First-principles data

| crystal | space group | case | functional | atomic volume [Å^3/atom] | measured |
|---|---|---|---|---|---|
| tetragonal Sn2CuCa3 | #123 | - | hybrid DFT (HSE06) | 27 | - |
| monoclinic Zn2CdMgS3Se | #8 | - | hybrid DFT (HSE06) | 23 | - |
| trigonal Ag2KRbTe2 | #164 | - | DFT (r2SCAN) | 33 | - |
| orthorhombic Lu4P3Sb | #65 | - | PET-OMat-S (machine-learned potential) | 23 | - |
| monoclinic Al2Si2O7 | #12 | - | DFT-PBEsol | 10 | - |
| cubic SnZrRa2O6 | #225 | - | MS0 | 15 | - |
| monoclinic RhNb | #10 | at a pressure of 3 GPa | DFT (r2SCAN) | 15 | RhNb (P4/mmm) at ambient pressure: volume = 15.38 Å³/atom (diffraction) |
| SrMgCu2Zn2 | P-3m1 | - | hybrid DFT (HSE06) | 20 | - |
| LiScPb2O6 | R3 | - | DFT (r2SCAN) | 13 | - |
| rhombohedral Mo3ZrTi4C4 | #160 | - | hybrid DFT (HSE06) | 13 | - |
| orthorhombic AlGa2InSb4 | #25 | - | vdW-DF3-opt2 | 31 | - |
| NaAlAsH | P63mc | +1% uniaxial strain along [11-20] | DFT-PBEsol | 19 | - |
| trigonal Mo4STe7 | #156 | -3% [0001] uniaxial strain | rVV10 | 25 | - |
| tetragonal barium tungsten oxide | - | -1% (001) biaxial strain | optB88-vdW | 17 | - |
| monoclinic Hg3MgS2SeTe | #8 | - | MACE-MPA-0 (machine-learned potential) | 29 | - |
| 15R-carborundum | #160 | +0.8% (11-20) biaxial strain | vdW-DF-C09 | 11 | unstrained SiC (P3m1): volume = 10.35 Å³/atom (diffraction) |